optB88-vdW gives neutral C in an interstitial position in Mg₂Rh₂Si (space group P4/mbm, #127) (simulation box of 40 atoms) an electronic density of states near the Fermi level (within about 0.4 eV) of 0.315 states/eV per atom.

DFT-r2SCAN predicts that a neutral Pt-on-Rh antisite in Rh2Pt3 (space group I4/mmm) (45-atom cell) has an electronic density of states near the Fermi level (within about 0.4 eV) of 1.524 states/eV per atom.

optPBE-vdW gives Ti₃Cu₄ (space group I4/mmm, #139) an electronic density of states near the Fermi level (within about 0.4 eV) of 0.587 states/eV per atom, a spin polarization around the Fermi energy of 2.28 % and a largest on-site spin moment of 0.297 Bohr magnetons. Measurements on it find an ordered moment of 0.17 μB (single crystal, for Ti, 5 K, single-crystal neutron diffraction).

HISS predicts that a neutral C-site vacancy (next to 3 Cr and 3 Ti) in Ti₃CrC₄ (space group R-3m, #166) (simulation box of 32 atoms) has an electronic density of states near the Fermi level (within about 0.4 eV) of 0.162 states/eV per atom, a spin polarization around the Fermi energy of 33.62 %, a net spin magnetisation per cell of 8.725 Bohr magnetons and a largest on-site spin moment of 2.448 Bohr magnetons.

DFT-HSE06 predicts that a Cd atom occupying an Al lattice site (next to 1 Al) in Ca₅Al₄ (space group C2/m, #12) (site fraction 1/16) has an electronic density of states near the Fermi level (within about 0.4 eV) of 0.564 states/eV per atom.

DFT-HSE06 gives Ti8CoNi3 (space group C2/m) (remark: doubtful: a missing or small moment may come from starting with too little spin, or none) an electronic density of states near the Fermi level (within about 0.4 eV) of 0.563 states/eV per atom and an excess enthalpy over a mechanical mixture of I4/mmm Ti₂Co and I4/mmm Ti₂Ni of 61.25 meV per atom.

DFT-PBEsol predicts that ordered Sn₀.₃₁₂₅Ge₀.₆₈₇₅ (space group Cm, #8) has an electronic density of states near the Fermi level (within about 0.4 eV) of 0.112 states/eV per atom.

DFT-r2SCAN gives a neutral Rh antisite on the Al site (next to 5 Al, 4 Rh, 4 Ru and 1 Ta) in TaRu₂RhAl₂ (space group P4mm, #99) (simulation box of 48 atoms) an electronic density of states near the Fermi level (within about 0.4 eV) of 0.540 states/eV per atom.

DFT (LDA) gives V₅P₃ (space group P6₃/mcm, #193) an electronic density of states near the Fermi level (within about 0.4 eV) of 0.908 states/eV per atom.

DFT-HSE06 gives a neutral N interstitial in CrWN2 (space group Cm) (32-atom cell) an electronic density of states near the Fermi level (within about 0.4 eV) of 0.163 states/eV per atom, a spin polarization around the Fermi energy of -9.25 %, a net spin magnetisation per cell of 0.423 Bohr magnetons and a largest on-site spin moment of 3.041 Bohr magnetons.

DFT-r2SCAN predicts that L12 CrPd₃ has an electronic density of states near the Fermi level (within about 0.4 eV) of 1.100 states/eV per atom and a largest on-site spin moment of 3.576 Bohr magnetons.

r²SCAN+SOC gives neutral B in an interstitial position in Mg₃Ir₂RhIn₃ (space group P-62m, #189) (simulation box of 27 atoms) an electronic density of states near the Fermi level (within about 0.4 eV) of 0.390 states/eV per atom.

DFT-r2SCAN predicts that ordered Zr₂Se₀.₇₅S₀.₂₅ (space group Imm2, #44) (remark: doubtful: the average over energy may be far from the value at the Fermi level itself, and can even change the other way) has an electronic density of states near the Fermi level (within about 0.4 eV) of 0.555 states/eV per atom.

HLE17 gives RhIn₆ (space group P4/mmm, #123) an electronic density of states near the Fermi level (within about 0.4 eV) of 0.484 states/eV per atom.

DFT-PBEsol predicts that Ag₅Se₄ (space group I4/m, #87) has an electronic density of states near the Fermi level (within about 0.4 eV) of 0.464 states/eV per atom.

HISS gives a neutral Co antisite on the Fe site in Fe₂Co₃ (space group I4/mmm, #139) (simulation box of 25 atoms) an electronic density of states near the Fermi level (within about 0.4 eV) of 0.206 states/eV per atom, a spin polarization around the Fermi energy of -14.21 %, a net spin magnetisation per cell of 58.35 Bohr magnetons and a largest on-site spin moment of 3.323 Bohr magnetons.